Simulation summary

When VSi2O6 (C2/c) is calculated with DFT-HSE06 (remark: the magnetic order is undecided), the maximum local magnetic moment is 0.75 Bohr magnetons, the saturation magnetisation μ_0M_s is 0.00 T and the lowest energy among non-FM spin configurations, referenced to FM is 0.0 meV per magnetic atom.

We ran r2SCAN+rVV10 on the (11-22) face of AlB2-type NbB2 and found that its work function Φ is 4.39 eV. Experiment gives NbB2 (P6/mmm) a work function of 3.65 eV (probably effective work function, type uncertain, thermionic emission).

We ran r2SCAN+rVV10 on Zr4Cu2O (Fd-3m) and found that its maximum local magnetic moment is 0.14 Bohr magnetons, its saturation magnetisation μ_0M_s is 0.12 T, its abs(P(EF)) is 13 % and its lowest energy among non-FM spin configurations, referenced to FM is 15 meV per magnetic atom.

We ran DFT-r2SCAN on W6Fe7 (R-3m) and found that its shear modulus μ is 112 GPa and its modulus of elasticity in tension is 286 GPa.

We ran r2SCAN+rVV10 on NbGa15Bi8P8 (C2) and found that its average volume per atom is 25.2 Å3/atom.

We ran DFT-r2SCAN on Zn2BeO3 (Imm2) and found that its electron density-of-states effective mass is 0.31 m0, its density of states effective mass of holes mdh is 2.30 m0, its effective electron mass mn* in the direction of lowest mass is 0.32 m0, its effective electron mass mn* in the direction of largest mass is 0.32 m0, its energy separation between the CBM and the opposite-spin conduction band edge is 0.00 eV and its closest approach in energy of the top valence band to the next lower band around the VBM is 0.11 eV.

When LiBaYO3 (Cmcm) is calculated with r2SCAN+rVV10, the net magnetic moment μ is 0.00 μ_B/atom.

When Zn8HfGe7Te8O48 (P312) is calculated with r2SCANh, the net magnetic moment μ is 0.00 μ_B/atom.

When Cu8ScGa7O16 (C2/m) is calculated with DFT-r2SCAN, the theoretical band gap with SOC is 1.43 eV.

When half-Heusler NbIrGe is calculated with DFT-HSE06, the theoretical band-gap energy is 1.30 eV.

When NbP (I4_1md) is calculated with DFT-HSE06, the theoretical band-gap energy is 0.00 eV. In experiments on it, the band gap is 0 eV (a metal, no gap).

We ran DFT-r2SCAN on the (10-11) face of PuSi2 (P6/mmm) (remark: on (10−11), next to Pu and Si) and found that its r2SCAN dissociative adsorption energy of H2 (adjacent fragments) is -0.24 eV.